Computed values

At the DFT-LDA level, InAg2BSe4 (I-4, No. 82) shows a calculated Eg of 0.41 eV.

At the HSE06 hybrid DFT level, BeO (Pm-3n, No. 223) (at p = 10 GPa) shows a calculated Eg of 7.20 eV. As measured, BeO (P63mc) at ambient pressure has a band gap of 10.4 eV.

At the HSE06+D3(BJ) level, Ga2SeS (Cm) shows a calculated Eg of 1.89 eV.

According to DFT (PBEsol), YBC (P-6m2, No. 187) has a calculated Eg of 0.00 eV.

At the mTASK level, LiMgBO3 (P-1) shows a calculated Eg of 8.16 eV.

According to HSE06 hybrid DFT, CuSiAsS (R3m) has a calculated Eg of 1.03 eV.

According to DFT (PBEsol), TiSrSi2O7 (Cmcm, No. 63) (uniaxial [001] strain of -0.75%) has a calculated Eg of 3.79 eV.

According to HSE06 hybrid DFT, Sn2Ba (P6_3/mmc, No. 194) has a calculated Eg of 0.00 eV.

At the r2SCAN meta-GGA level, Cs2NaTaTe3Se (Cm) shows a calculated Eg of 1.73 eV.

At the HSE06 hybrid DFT level, Li3NbO4 (I4/mmm) (+0.75% biaxial strain in the (110) plane) shows a calculated Eg of 2.68 eV.

At the rVV10 level, Ge2ScSbSe5 (R3m, No. 160) (remark: doubtful: the gap is so narrow that the bands may be crossed or inverted) shows a calculated Eg of 0.04 eV.

According to AM05, CuAu-ordered InCuS2 (P-4m2, No. 115) (remark: doubtful: the gap is so narrow that the bands may be crossed or inverted) has a calculated Eg of 0.03 eV. In experiments on InCuS2 (phase not stated), the band gap is 1.45 eV (photocathode material).

According to r2SCAN meta-GGA, Sc2GeSb2Te7 (P-3m1, No. 164) has a calculated Eg of 0.34 eV.

According to GW (G0W0@r²SCAN), Ca2ZnO3 (P-3m1) has a calculated Eg of 5.08 eV.

At the vdW-DF3-opt1 level, Zn4S3Te (I-42m, No. 121) shows a calculated Eg of 1.48 eV.

At the DFT (PBEsol) level, NiAs-type ScTe (uniaxially strained by +2% along [1-100], zero transverse strain) shows a calculated Eg of 0.00 eV.

At the B1WC level, OsPSb (Pmn21) shows a calculated Eg of 1.09 eV.

At the HSE03 level, Ca3GeO (Imma, No. 74) ((001) biaxial strain, ε = +2.25%) shows a calculated Eg of 0.46 eV. Experimentally, unstrained Ca3GeO (Imma) has a band gap of 0.8 eV (powder, diffuse reflectance).

At the optB86b-vdW level, IrCoRu2Mo2Si6 (Fmm2, No. 42) ([010], [001] shear strain component = +2.4%) shows a calculated Eg of 0.00 eV.

According to DFT (PBEsol), Au2RhTa (P4/mmm, No. 123) has a calculated Eg of 0.00 eV.

At the HISS level, Cr4MnCaSe8 (F-43m, No. 216) shows a calculated Eg of 1.64 eV.

At the HSE12s level, HfMg2GeSe6 (R3, No. 146) shows a calculated Eg of 0.68 eV.

According to DFT (PBEsol), Au5AgGa (P4/mmm) has a calculated Eg of 0.00 eV.

At the SCAN level, ScSbO4 (Cmmm) (-2% biaxial strain in the (010) plane) shows a calculated Eg of 2.75 eV.